First-principles data

At the DFT (r2SCAN) level, HfSc3 (P-6m2) shows a V/N of 24.1 Å³ per atom.
At the DFT (PBEsol) level, Sn3GeSi2N8 (Pm) (-0.75% biaxial strain in the (100) plane) shows a calculated band-gap energy of 1.22 eV.
According to SevenNet-0 (machine-learned potential), LaYAl2O6 (I-42m) (+1.2% uniaxial strain along [110]) has a strain-induced change in total energy of 1.016 meV/atom and a σ_uniaxial (tensile > 0) of 2.504 GPa.
According to GW (G0W0@PBE), MgCdZn2O4 (P3m1) has a calculated Eg (direct) of 1.482 eV.
Measurements on PbSnO3 (Fd-3m) find a band gap of 2.8 eV (powder, UV-vis diffuse reflectance). At the WC level, cubic perovskite PbSnO3 shows a calculated Eg (direct) of 2.460 eV.
As measured, unstrained WSe2 (2H, P63/mmc) has a smallest direct gap of 1.71 eV (77 K, A exciton transition energy, exciton binding not added). At the DFT (PBE) level, 2H-WSe2 (P63/mmc) (+4.5% biaxial strain in the (0001) plane) shows a calculated Eg (direct) of 1.092 eV.
According to DFT (r2SCAN), TiV3O8 (Cm) (-2.4% biaxial strain in the (001) plane) has a maximum first-shell V–neighbour separation r_max of 2.072 Å and a relative change in the (001) interplanar spacing of 2.700 %.
At the DFT (PBEsol) level, CrMoO6 (P4/mmm) shows an electronic DOS in a window of about ±0.2 eV centered on the Fermi energy of 0.534 states/eV per atom and a maximum local spin moment of 0.000 μ_B.
According to DFT (PBEsol), NaLiFe2P2 (P4mm) has an electronic DOS in a window of about ±0.2 eV centered on the Fermi energy of 0.442 states/eV per atom.
At the DFT (PBEsol) level, Ga3AsSb2 (I-4m2) shows a unit-cell edge length a of 4.227 Å, a cell parameter along the c axis of 17.84 Å, a theoretical density of 5.499 g/cm^3, a mean nearest-neighbour distance of 2.565 Å, a minimum first-shell distance around Ga of 2.508 Å and a maximum first-shell Ga–neighbour separation r_max of 2.624 Å.
According to DFT (PBE), Ca2TiTaO6 (P4/mmm) has an electronic DOS in a window of about ±0.2 eV centered on the Fermi energy of 0.221 states/eV per atom.
Experiment gives Bi (native bismuth, R-3m) a density of 9.8 g/cm³. At the DFT (PBE) level, simple cubic Bi (started as Pm-3m) shows a unit-cell edge length a of 3.278 Å, a theoretical density of 9.850 g/cm^3, a mean nearest-neighbour distance of 3.278 Å and a minimum nearest-neighbour distance for Bi of 3.278 Å.
At the DFT (PBEsol) level, Co6Cu (R-3m) (+2% biaxial strain in the (0001) plane) shows a magnetic moment of 1.38 μB per atom.
As measured, FeBiO3 (R3c) has an ordered moment of 3.9 μB (for Fe, give or take 0.2, including the spin that spreads onto neighbouring oxygen, at 5 K, by inelastic neutron scattering, on a single crystal). According to LAK, FeBiO3 (Pm-3m) has an electronic DOS in a window of about ±0.2 eV centered on the Fermi energy of 0.307 states/eV per atom, a spin polarisation of the electronic states near the Fermi level of -27.87 % and a maximum local spin moment of 4.086 μ_B.
According to revTPSS, Hf2Rh (I4/mcm) has an electronic DOS in a window of about ±0.2 eV centered on the Fermi energy of 1.196 states/eV per atom.
Experiment gives CdS (F-43m) a band gap of 2.4 eV (sphalerite). According to DFT (PBE), zinc-blende CdS (F-43m) has a calculated band-gap energy of 1.04 eV.
According to DFT (PBEsol), purple plague (AuAl2) (Fm-3m) (-1.6% uniaxial strain along [001]) (remark: without LO-TO splitting) has a maximum zone-center phonon frequency (no LO-TO splitting) of 283 cm-1.
At the DFT (PBEsol) level, Hf3Si3N8 (P-6) shows an average electron effective mass of 0.43 mₑ.
At the DFT (PBEsol) level, ZrHfN2 (P4/mmm) shows a bulk elastic modulus of 278 GPa.
According to GFN1-xTB (tight binding), InGa4AlN6 (P3m1) has a V/N of 13.5 Å³ per atom.
Measurements on PtMn3 (Pm-3m) find a volume of 14.08 Å³/atom (diffraction). At the DFT (PBE) level, PtMn3 (Pm-3m) (remark: not the ground state) shows a V/N of 12.1 Å³ per atom.
As measured, BaSrTi2O6 (alloy, Pm-3m) has a smallest direct gap of 3.96 eV (film, optical transmittance). According to DFT (PBEsol), BaSrTi2O6 (Amm2) has a calculated Eg (direct) of 2.455 eV.
According to DFT (PBE), ScGaO3 (Cm) has an average electron effective mass of 0.40 mₑ.
At the MACE-MPA-0 (machine-learned potential) level, Ir2PtRuSi4 (Pm) (remark: without LO-TO splitting) shows a maximum zone-center phonon frequency (no LO-TO splitting) of 410 cm-1.
At the rev-vdW-DF2 level, HgSnNP (P-6m2) shows a formation energy from the elements of 1.23 eV/atom.
At the PET-OMat-S (machine-learned potential) level, SnGe2Te3 (Cm) shows a V/N of 30.4 Å³ per atom.
According to mBJ, MgTaNbO6 (P42nm) (+1.5% biaxial strain in the (001) plane) has a calculated Eg (direct) of 3.377 eV.
According to DFT (PBEsol), ZrTiS4 (Cmmm) has a V/N of 20.8 Å³ per atom.
At the PET-OMAD-S (machine-learned potential) level, InN (+0.75% biaxial strain in the (0001) plane) shows a strain-induced change in total energy of 1.269 meV/atom and an average in-plane normal stress (+ tensile, − compressive) of 1.750 GPa.
According to GFN1-xTB (tight binding), SnSiGe2 (P3m1) (+3% uniaxial strain along [1-100], other dimensions held) has a strain-induced change in total energy of 6.990 meV/atom and a σ_uniaxial (tensile > 0) of 2.830 GPa.
According to DFT (PBE), MgCdZnO3 (Cm) (-3% biaxial strain in the (001) plane) has a maximum first-shell Zn–neighbour separation r_max of 2.021 Å and a relative change in the (001) interplanar spacing of 3.059 %.
According to DFT (PBE), Zr2Ge2TeO (P4mm) (at 10 GPa) has a unit-cell edge length a of 3.449 Å, a cell parameter along the c axis of 8.787 Å, a theoretical density of 7.486 g/cm^3, a mean nearest-neighbour distance of 2.575 Å, a minimum first-shell distance around Zr of 2.478 Å and a maximum first-shell Zr–neighbour separation r_max of 2.842 Å.